Q: What does DFT (PBEsol) give for trigonal niobium subcarbide (Nb<sub>2</sub>C) (space group P-3m1)?
A: The density of states within about 0.2 eV of the Fermi level is 0.479 states/eV per atom, the mean Fermi velocity is 3.000 10⁵ m/s, the Drude plasma energy (mean over directions) is 3.188 eV, the Drude plasma energy (in the basal plane) is 3.160 eV, the Drude plasma energy (along c) is 3.244 eV and the resistivity times mean free path, ρλ (mean over directions) is 19.48 10⁻¹⁶ Ω m².

Q: What does DFT (r2SCAN) give for BN (space group Fmm2) (at 4 GPa)?
A: The hole mass (harmonic mean over directions) is 0.908 m_e.

Q: What does GFN1-xTB (tight binding) give for β-AgI (space group P63mc) (at 4 GPa) (remark: without LO-TO splitting)?
A: The highest zone-center phonon frequency is 170 cm⁻¹.
In the lab, AgI (P63mc) shows a highest zone-centre phonon of 112 cm⁻¹ (nanostructure, Raman scattering).

Q: What does DFT (r2SCAN) give for tetragonal InAlP<sub>2</sub> (space group P-4m2)?
A: The calculated band gap is 1.92 eV.
As measured, Al0.5In0.5P (alloy, F-43m) has a smallest direct gap of 2.69 eV (film, 5 K).